DFT results

Calculations on monoclinic O<sub>4</sub>SnZr (P2<sub>1</sub>/c) with PBEsol yield an elastic Debye temperature of 547.4 K.
With r2SCAN+rVV10, we obtain for trigonal CoNi<sub>4</sub>Pd (P3m1) (+2.4% uniaxial strain along [11-20], other dimensions held) a density of states within about 0.2 eV of the Fermi level of 1.165 states/eV per atom, a spin polarisation near the Fermi level of -73.13 % and a largest spin moment on one atom of 2.042 μB.
With r2SCAN-L, we obtain for trigonal AsGa<sub>3</sub>P<sub>2</sub> (P3m1) a volume of 21 Å³ per atom.
Calculations on monoclinic tungsten diphosphide (C2/m) (+1.5% biaxial strain in the (100) plane) with r2SCAN yield a volume of 15 Å³ per atom. Measurements on unstrained WP2 (C2/m) find a volume of 14.60 Å³/atom (diffraction).
Calculations on trigonal PtS<sub>2</sub>Se<sub>2</sub>Sn (P3m1) with r2SCAN+D3(BJ) (remark: without LO-TO splitting) yield a top optical phonon of 335 cm⁻¹.
With PBEsol, we obtain for monoclinic ordered SrHf<sub>0.5</sub>Zr<sub>0.5</sub>P<sub>2</sub> (P2/m) a lattice constant a of 6.695 Å, a lattice constant b of 3.860 Å, a lattice constant c of 7.167 Å, a density of 5.365 g/cm³, a mean distance to the nearest neighbour of 2.729 Å and a β of the conventional cell of 108.1 °.
With PBEsol+DMFT, we obtain for orthorhombic RuW (Pmma) a largest lasting moment of a d shell in the paramagnet of 0.071 μB, a largest instantaneous moment of a d shell of 1.521 μB and a mass enhancement of the quasiparticles of 1.072.
Calculations on PbZn3TeSe3 (Pm) with PBEsol yield a lowest optical phonon at the zone centre (negative if imaginary) of 35.56 cm⁻¹, a mean electronic relative permittivity of 9.207 and a long-wavelength refractive index (mean over directions) of 3.034.